First-principles data

At the r²SCAN+D3(BJ) level, monoclinic KSbCl4 (C2/m, monoclinic) shows an average distance from the Cl site to its first coordination shell of 2.679 Å.
At the hybrid DFT (HSE06) level, fergusonite yttrium orthoniobate ([100], [010] shear strain component = +1.12%) shows an average nearest-neighbour interatomic distance of 1.942 Å, a minimum distance from O to its nearest neighbors of 1.841 Å and a longest O–X distance (X = first-shell neighbor) of 1.912 Å.
At the DFT (r2SCAN) level, tetragonal americium(IV) oxide (I41/amd, tetragonal) shows a largest atomic spin magnetic moment of 5.370 Bohr magnetons and an E − E_fluorite of 223.6 meV per atom.
At the DFT-PBEsol level, orthorhombic Ru5Si3 (Cmmm, orthorhombic) shows a volume of 13 Å^3/atom.
According to MACE-MPA-0 (machine-learned potential), RuNi2Cu5 (C2/m) has a formation enthalpy of 0.1 eV atom⁻¹.
At the DFT (r2SCAN) level, tetragonal Ga2In3Sc2N7 (I4mm, tetragonal) shows an a of 3.201 Å, a c of 31.49 Å, a density ρ of 6.915 g/cm3, an average nearest-neighbour interatomic distance of 2.188 Å, a minimum distance from Sc to its nearest neighbors of 2.114 Å and a longest Sc–X distance (X = first-shell neighbor) of 2.349 Å.
At the DD-RSH-CAM level, monoclinic GaBr2I (C2/m, monoclinic) (in the ScBr2I lattice) shows a calculated min. direct gap of 3.669 eV.
When NaHSe (II, R-3m) is measured, the formation enthalpy is -27.8 kcal/mol. According to PET-MAD-S 1.6 (machine-learned potential), monoclinic sodium hydroselenide (P21/m, monoclinic) has a formation enthalpy of -0.7 eV atom⁻¹.
At the HSE06+BSE level, orthorhombic fluorotribromomethane (Pnma, orthorhombic) shows a lowest direct exciton binding energy of 2.285 eV and a lowest bright exciton energy of 3.478 eV.
At the DFT-PBEsol level, tetragonal ZrK2Br5Cl (I4mm, tetragonal) shows a calculated band gap of 2.6 eV.
According to r²SCANh, orthorhombic scandium sesquitelluride (Fddd, orthorhombic) has a calculated min. direct gap of 0.782 eV.
According to DFT-PBEsol, tetragonal Cu2YO4 (I41/a, tetragonal) (+3% biaxial (001) strain at constant perpendicular cell length) has a spin polarisation in the vicinity of the Fermi level of 22.26 %, a largest atomic spin magnetic moment of 0.229 Bohr magnetons, a strain energy of 18.75 meV per atom and a direction-averaged in-plane stress σ_ip (positive for tension) of 9.180 GPa.
Experimentally, TaNO (C2/m) has a smallest direct gap of 2.59 eV (powder, optical). According to TASK, gamma-TaNO has a calculated min. direct gap of 3.318 eV.
At the rev-vdW-DF2 level, monoclinic YLiI4 (P21/m, monoclinic) shows a volume of 37 Å^3/atom.
At the SevenNet-0+D3(BJ) (machine-learned potential) level, Hf3ZrO8 (Cm) shows a G_Hill of 83.74 GPa, a Hill-averaged Young's modulus of 219.5 GPa, a maximum phonon frequency at Γ (simulation cell) of 666.3 cm⁻¹, an energy per atom referenced to the Pm atomic arrangement of 0.158 meV per atom, a ν (Hill average) of 0.311 and a longitudinal wave velocity of the polycrystalline aggregate of 5.399 km s⁻¹.
At the SevenNet-l3i5 (machine-learned potential) level, orthorhombic Co4Ta3Ge4 (Immm, orthorhombic) shows a formation enthalpy of -0.3 eV atom⁻¹.
At the r²SCANh level, CdHgZn2Te4 (Pm) (-1.2% biaxial strain in the (001) plane) shows a calculated band gap of 1.4 eV.
At the hybrid DFT (HSE06) level, orthorhombic AlPbZnZr (Pmmm, orthorhombic) shows a density of states N(E) averaged over approximately E_F ± 0.2 eV of 0.366 states/eV per atom.
At the PET-OMAD-S (machine-learned potential) level, In4PSb3 (I-42m) (on the lattice of In4AsSb3) shows a G_Hill of 20.64 GPa, a Hill-averaged Young's modulus of 52.87 GPa, an elastic modulus C11 of 58.14 GPa, an elastic modulus C12 of 30.99 GPa, an elastic modulus C13 of 31.20 GPa and an elastic modulus C33 of 58.44 GPa.
According to r²SCAN+rVV10, monoclinic vanadium oxide dichloride (C2/m, monoclinic) has a magnetic moment of 0.2 μ_B/atom.
At the MACE-MPA-0 (machine-learned potential) level, Sn2Ge5Se7 (R-3m) shows a bulk modulus B of 58 GPa.
At the DFT (r2SCAN) level, corundum-type Ta2Mg4O9 (P-3c1 atomic arrangement with 67% mixed pairs) (remark: doubtful: it includes the strain energy of another functional's geometry) shows an energy relative to the P-3c1 ordering with 50% unlike pairs of 60.35 meV per atom.
At the HISS+SOC level, fluorite-type Sn2Pt (Fm-3m, cubic) (+1.5% biaxial (111) strain at constant perpendicular cell length) shows a density of states N(E) averaged over approximately E_F ± 0.2 eV of 0.281 states/eV per atom, an avg. Fermi velocity v_F of 9.594 10⁵ m/s, a strain energy of 7.994 meV per atom and a direction-averaged in-plane stress σ_ip (positive for tension) of 3.663 GPa.
According to DFT-PBEsol, trigonal MgNaAsI6 (P312, trigonal) (remark: doubtful) has a hole effective mass m_h* harmonically averaged over directions of 1.311 m₀.